With PBE, we obtain for InGaSe2 (I222) (-1% (001) biaxial strain) an a-axis lattice constant of 6.552 angstrom, a cell parameter along the b axis of 7.914 angstrom, a c-axis length of 8.149 angstrom, a crystal density of 5.383 g/cm³, a nearest-neighbor distance averaged over all atoms of 2.688 angstrom and a shortest center-to-vertex distance in the In coordination polyhedron of 2.635 angstrom.
Calculations on Cu2S (P43212) (-1% uniaxial strain along [110]) with r2SCAN (remark: without LO-TO splitting) yield a top zone-centre optical mode of 325 1/cm.
Calculations on HfNbTi2O8 (Cm) (-1.6% (100) biaxial strain) with PBEsol yield a longest Hf bond length in the first coordination shell of 2.231 angstrom and a strain along the (100) plane normal of 2.026 %.
With PBE, we obtain for a 2D sheet of Sb2SeTe2 (remark: doubtful) an electron affinity of 4.2 eV.
With HSE06@PBE, we obtain for CaSe2 (I4/mmm) a calculated minimum direct band gap of 1.097 eV.
With revPBE, we obtain for cubic ZrO2 (Fm-3m) (remark: doubtful: it includes the strain energy of another functional's geometry) an E_form of -3.2 eV/atom. When ZrO2 (α, monoclinic, P21/c) is measured, the formation enthalpy is -263.04 kcal/mol (single crystal, 298.15 K).
Calculations on GeSi2O6 (C222) (+3% uniaxial strain parallel to [010]) with HSE06@PBE yield a calculated VBM–CBM gap of 6.3 eV.
Calculations on HfZrO4 (P-4m2) (+1.5% biaxial strain in the (001) plane, other dimensions held) with PBEsol yield a calculated VBM–CBM gap of 4.0 eV.
With MACE-MPA-0 (machine-learned potential), we obtain for Cd3Cu2MgO6 (P4mm) (remark: doubtful: it includes the strain energy of another functional's geometry) an E_form of -0.9 eV/atom.
With r2SCAN, we obtain for GeBiInTe4 (P2) an average DOS within approximately ±0.4 eV of the Fermi level of 0.181 states/eV per atom.
Calculations on cobalt diiodide (C2/m) with LDA yield an average DOS within approximately ±0.4 eV of the Fermi level of 1.206 states/eV per atom, a spin polarization near the Fermi level of -15.93 % and a highest spin moment of any atom of 1.769 Bohr magnetons.
With PW91, we obtain for Ti3Al5 (Pmmm) an average DOS within approximately ±0.2 eV of the Fermi level of 0.579 states/eV per atom.
With MACE-MPA-0 (machine-learned potential), we obtain for RuSi2 (Fm-3m) (in the NiSi2 lattice) a lowest optical-branch frequency at the BZ center (negative for an imaginary mode) of 332.6 1/cm.
With PET-MAD-S 1.6 (machine-learned potential), we obtain for wurtzite ZnSe (P63mc) (-1.5% biaxial strain in the (0001) plane) a volume per atom of 22 Å^3/atom. As measured, unstrained ZnSe (P63mc) has a volume of 22.39 Å³/atom (diffraction).
With PBEsol, we obtain for lithium chromate (Cmcm) (remark: without LO-TO splitting) a top zone-centre optical mode of 957 1/cm.
Calculations on CrMn2BSi (I4/mcm) with PBE yield a highest spin moment of any atom of 1.400 Bohr magnetons.
Calculations on Co3SeSi2S (R3m) with PBE yield an E_form of -0.2 eV/atom.
With PBEsol, we obtain for titanium monosilicide (Cmmm) (Cmmm starting structure) an average DOS within approximately ±0.2 eV of the Fermi level of 0.545 states/eV per atom.
With r2SCAN, we obtain for ZrGeSiO6 (P2) a calculated VBM–CBM gap of 5.2 eV.
Calculations on MgSnZn2O4 (Cm) (+3% uniaxial strain along [001]) with LDA yield a directionally averaged hole effective mass (harmonic mean) of 1.336 mₑ, an E_strain of 2.613 meV per atom and a uniaxial stress σ (positive in tension) of 2.287 GPa.
Calculations on MgSc2V2Cd (Cmmm) (biaxially strained by +2.4% in the (001) plane, cell otherwise fixed) with WC yield an average DOS within approximately ±0.2 eV of the Fermi level of 0.669 states/eV per atom.
With non-SCC DFTB (tight binding), we obtain for β-tridymite silicon dioxide (P63/mmc) (+2.4% (0001) biaxial strain) an E_strain of 16.92 meV per atom and a mean in-plane normal stress in the tension-positive convention of 6.857 GPa.
Calculations on L21 MnCo2Si (external pressure of 5 GPa) with WC yield an average DOS within approximately ±0.2 eV of the Fermi level of 0.298 states/eV per atom, an average electron speed at the Fermi level of 5.203 10⁵ m/s, a spin polarization near the Fermi level of 97.03 % and a highest spin moment of any atom of 2.840 Bohr magnetons. In the lab, MnCo2Si (Heusler, Fm-3m) at ambient pressure shows an ordered moment of 3.57 μB (for Mn).
With rSCAN, we obtain for Ti3AuC (Pm-3m) a Voigt-Reuss-Hill Poisson ratio ν_VRH of 0.229, a longitudinal acoustic velocity (polycrystalline average) of 6.536 km s⁻¹, a transverse acoustic velocity vT in polycrystalline form of 3.876 km s⁻¹ and a Debye temperature (elastic) of 525.1 K.
With LDA, we obtain for Ga2PAs (P3m1) a volume per atom of 21 Å^3/atom.
Calculations on copper(I) aluminate (P3m1) with SevenNet-0 (machine-learned potential) yield a modulus of rigidity (Hill average) of 25.09 GPa, an E_Hill of 70.26 GPa, a stiffness matrix element C11 of 184.0 GPa, a stiffness matrix element C12 of 106.9 GPa, a stiffness matrix element C13 of 85.94 GPa and a stiffness matrix element C33 of 144.1 GPa.
With PBE, we obtain for ZnCdSn2O6 (Cm) (-2.25% uniaxial strain parallel to [001]) a calculated VBM–CBM gap of 1.0 eV.
Calculations on hcp copper (P63/mmc) (-1.2% (11-20) biaxial strain) with GFN1-xTB (tight binding) yield a volume per atom of 14 Å^3/atom. In the lab, unstrained Cu (Fm-3m) shows a volume of 11.79 Å³/atom (293 K, diffraction).
Calculations on MgZn2O3 (Cmc21) (-1% (010) biaxial strain) with PBE yield an electron effective mass of 0.23 mₑ.
Calculations on rock-salt potassium bromide (Fm-3m) with GW (G₀W₀@PBEsol) yield a calculated VBM–CBM gap of 7.0 eV. In experiments on KBr (Fm-3m), the band gap is 7.3 eV (threshold of recombination-luminescence excitation).
Calculations on Tl2201 (I4/mmm) with SCAN (remark: doubtful) yield an average DOS within approximately ±0.4 eV of the Fermi level of 0.114 states/eV per atom.
Calculations on Ag3In4Sb (Pm) with PBEsol yield an a-axis lattice constant of 5.387 angstrom, a cell parameter along the b axis of 4.550 angstrom, a c-axis length of 7.335 angstrom, a crystal density of 8.379 g/cm³, a nearest-neighbor distance averaged over all atoms of 2.866 angstrom and a cell angle beta (conventional cell) of 94.31 degrees.